Crystal; Symmetry; Case; lab value; Theory; Remark; Result
CaMnSi; P4/nmm; (100) slab, film 9.7 angstroms in thickness; -; PBE; -; "electronic DOS in a window of about ±0.2 eV centered on the Fermi energy 0.730 states/eV per atom; near-E_F spin polarization -17.44 %; largest single-site spin moment (m_max) 2.899 μB"
AlVSe4; P2/m; two-dimensional (2D) nanosheet, 1 monolayer; -; LDA; -; total magnetic moment per atom 0.0 μB/atom
ZrTi2C; P63/mmc; (11-20) surface, 6.1 Å film; -; PBEsol; -; specific surface energy 2.5 J/m^2
copper; -; (001) surface slab, thickness of about 11 Å, with substitution of the outermost Cu by Pd; -; PW91; -; work function Φ 5.2 eV
Bi3SbTe6; Cm; two-dimensional (2D) nanosheet, 3-layer-thick film; -; PBE+D3(BJ); -; calculated band gap 0.4 eV
Cs3SF; Pm-3m; -; -; SevenNet-0+D3(BJ) (machine-learned potential); -; volume 35 Å³ per atom
Ba2CdAs2; Cmc2_1; (100) slab, film 4.6 angstroms in thickness; -; HSE06@PBE; -; calculated band gap 1.6 eV
palladium; Fm-3m; (110) slab, film 13.9 angstroms in thickness; -; LDA; -; electronic DOS in a window of about ±0.2 eV centered on the Fermi energy 2.381 states/eV per atom
LiGaSSe; Pmn2_1; (100) slab, film 5.8 angstroms in thickness; -; PBEsol; -; "average nearest-neighbor distance ⟨d_NN⟩ 2.329 Å; z_max − z_min of the slab's atomic positions 4.561 Å; shortest interatomic distance 2.247 Å"
Ta2CN; P3m1; O substituting for N, under -3% of biaxial strain in the (0001) plane, 11.1% O; -; LDA; -; electronic DOS in a window of about ±0.4 eV centered on the Fermi energy 0.497 states/eV per atom
AlBN2; Cm; (010) slab, film 4.0 angstroms in thickness; -; PBE; -; specific surface energy 2.5 J/m^2
Sn4GeSeTe4; R3m; (11-20) slab, film 8.7 angstroms in thickness; -; r2SCAN; -; "average nearest-neighbor distance ⟨d_NN⟩ 2.845 Å; z_max − z_min of the slab's atomic positions 6.722 Å; shortest interatomic distance 2.574 Å"
cubic cadmium(II) fluoride; -; (110) slab, film 7.5 angstroms in thickness; CdF2 (fluorite, Fm-3m): electron affinity = 4 eV (single crystal, photoemission yield); HSE06@PBE; -; electron affinity 3.8 eV
lithium orthothiophosphate; I-42m; -; -; PET-OMat-S+D3(BJ) (machine-learned potential); -; volume 19 Å³ per atom
dicalcium nitride; R-3m; (11-20) slab, film 8.9 angstroms in thickness; -; PBE; -; electronic DOS in a window of about ±0.2 eV centered on the Fermi energy 0.330 states/eV per atom
AuAgAl; R3m; (11-20) surface, 7.4 Å film; -; RPBE; doubtful: it includes the strain energy of another functional's geometry; specific surface energy 0.7 J/m^2
RbCuBr3; Pbcn; (010) slab, film 12.2 angstroms in thickness; -; r2SCAN; not the ground state; ionization energy 5.4 eV
barium disilicide; Pnma; indium-for-silicon substitution (site 3 of 3), substituted fraction x = 1/16; undoped BaSi2 (Pnma): band gap = 1.24 eV (diffuse reflectance); HSE06; doubtful: the moment doesn't fit the electron count, so bands are partly filled on this k-mesh; "calculated largest eigenvalue gap in the neighborhood of the Fermi level 0.418 eV; calculated HOMO-LUMO energy gap ΔE_HL 0.000 eV; net spin magnetisation per cell 0.501 μB; largest single-site spin moment (m_max) 0.066 μB"
hcp iridium; P6_3/mmc; (10-10) slab, film 14.3 angstroms in thickness; -; PET-OMat-S (machine-learned potential); -; specific surface energy 2.2 J/m^2
potassium bismuth sulfide; -; (11-20) surface slab, thickness of about 10 Å, with substitution of the outermost K by Ag; -; LDA; -; ionization energy 5.5 eV
Cd2PI; R3m; (11-20) slab, film 6.5 angstroms in thickness; -; PBEsol; -; specific surface energy 0.3 J/m^2
CuPt-ordered GaP0.5As0.5; -; (11-20) slab, film 5.9 angstroms in thickness; -; PBEsol; -; specific surface energy 0.8 J/m^2
HfSTe; P-6m2; selenium-for-sulfur substitution, substituted fraction x = 1/8; -; PBE+D3(BJ); -; electronic DOS in a window of about ±0.4 eV centered on the Fermi energy 0.547 states/eV per atom
Ta2NbSi6; C222; neutral Ta vacancy, 36-atom cell, from the pure elements; -; WC; doubtful: it includes the strain energy of another functional's geometry; E_form 3.6 eV
Ba4HgCdSn2; R-3m; -; -; PET-MAD-S 1.6 (machine-learned potential); -; K_0 29 GPa
MgCdSSe; P3m1; (11-20) slab, film 8.4 angstroms in thickness; -; HSE06@PBE; -; ionization energy 6.7 eV
germanium; P6_3/mmc; substitutional silver (site 1 of 2), substituted fraction x = 1/36; -; PBE; -; electronic DOS in a window of about ±0.4 eV centered on the Fermi energy 0.459 states/eV per atom
tetragonal zinc orthotitanate; -; neutral zinc antisite on the titanium site, simulation box of 28 atoms; -; PBE; -; "average nearest-neighbor outward relaxation at the defect site 0.095 Å; largest displacement magnitude among host-lattice atoms 0.140 Å"
CsRbFCl; P4mm; (110) slab, film 9.5 angstroms in thickness; -; r2SCAN; -; electron affinity 0.7 eV
Ta2NbN3; P-6; -; -; PBE; -; electronic DOS in a window of about ±0.4 eV centered on the Fermi energy 0.122 states/eV per atom
nickel monoxide; R-3m; neutral oxygen vacancy, simulation box of 28 atoms; -; PBE; -; "average nearest-neighbor outward relaxation at the defect site -0.114 Å; largest displacement magnitude among host-lattice atoms 0.120 Å"
tungsten phosphide; -; (100) surface slab, thickness of about 8 Å, with substitution of the outermost P by Bi; -; PBEsol; -; electronic DOS in a window of about ±0.2 eV centered on the Fermi energy 0.531 states/eV per atom